Calculated properties

HfZrVSe$_6$ (R3) / DFT-LDA / magnetic moment: 0.1 μB/atom
YMnGe, (001) film, about 14 Å thick (on the ordered crystal's own axes), with La for the outermost Y / r²SCAN / magnetic moment: 1.0 μB/atom
Pu$_2$Zn$_3$Pd (R$\bar{3}$m) / GGA-PBEsol (remark: not the ground state) / magnetic moment: 1.9 μB/atom
MnC2O6 (R-3) / rVV10 / magnetic moment: 0.3 μB/atom
Mn$_2$FeAl$_3$ (P4/mmm) / v2-sregTM / magnetic moment: 0.7 μB/atom
NbV$_3$Te$_8$ (R$\bar{3}$m), nanosheet, thickness of 2 layers / HSE06+D3(BJ) / magnetic moment: 0.5 μB/atom
RbCrI3 (C2/m), (100) surface, 13.6 Å film / r2SCAN+rVV10 / magnetic moment: 0.8 μB/atom
(110) Co$_2$GaGe surface (Fm$\bar{3}$m), 6.1 Å thick film / GGA-PBEsol / magnetic moment: 0.0 μB/atom
(11$\bar{2}$0) Ru$_2$CoNi$_2$Al$_3$ surface (R3m), 4.1 Å thick film / r2SCAN+rVV10 / magnetic moment: 0.5 μB/atom
(110) neptunium monoselenide surface (Fm$\bar{3}$m), 6.0 Å thick film / r²SCAN / magnetic moment: 2.2 μB/atom
MnFeCoSi (F-43m) / r2SCAN-L / magnetic moment: 1.0 μB/atom [lab value: saturation moment per atom 1.025 μB (5 K, SQUID magnetometry)]
IrNi$_5$ (Amm2) / r²SCAN / magnetic moment: 0.8 μB/atom